RbCaF3 (Pm-3m)
functional: hybrid DFT (HSE06)
calculated min. direct gap: 8.71 eV
experiment: band gap = 10.9 eV

As1 Cs3 Nb2 Se11 (Cc, monoclinic)
functional: revPBE+D3
cell volume per atom: 30.4 Å³/atom
experiment: volume = 31.08 Å³/atom (diffraction)